First-principles data

Formula; Space group; System; measured; Functional; Calculated smallest valence-to-conduction band gap at the same k-point [eV]
ZnCdC2O6; R-3; -; -; GW (G0W0 from PBE); 6.345
BaSr2Ti3O9; P4/mmm; +3% uniaxial strain along [110]; -; HSE06 hybrid DFT; 3.352
berndtite (SnS2); P-3m1; -; smallest direct gap = 2.88 eV (CdI2 type, single crystal, forbidden direct transitions, optical absorption); r2SCAN+D3(BJ); 2.254
Ge8SSe4Te3; Pm; +4.5% uniaxial strain along [010], other dimensions held; -; HSE06@PBE; 0.985
MgZnS2; P-4m2; -; -; HSE06@PBE; 3.792
CsCl-type CsAu; Pm-3m; +2% uniaxial strain along [110]; -; PBE+D3; 1.771
GaAlSb2; R3m; -; -; DFT (PBE); 0.208
CdTiO2Cl2; Pmm2; -; -; PBE+D3(BJ); 2.199
YLuO3; P3m1; +3.6% biaxial strain in the (0001) plane; -; HSE06 hybrid DFT; 5.665
AlB2N3; Cmcm; at 4 GPa; -; DFT-LDA; 2.806
CdI2-type HfS2; -; -1% biaxial strain in the (0001) plane; -; GW (G0W0 from PBE); 2.803
CdZn2Te3; P63mc; -; -; PBE0@PBE; 2.449
h-BN; P63/mmc; -1% biaxial strain in the (0001) plane; BN (hexagonal (layered), P63/mmc): smallest direct gap = 6.42 eV (film, 300 K, photocurrent excitation spectroscopy); GW (G0W0 from LDA); 5.057
Cd5SeTe4; I-4; -; Cd5SeTe4 (alloy, F-43m): band gap = 1.43 eV (photoluminescence); DFT (PBEsol); 0.579
Cs3BrI2; C2/m; +2% biaxial strain in the (010) plane; -; HSE06@PBE; 4.839
CuAlSSe; R3m; -; -; DFT-LDA; 0.236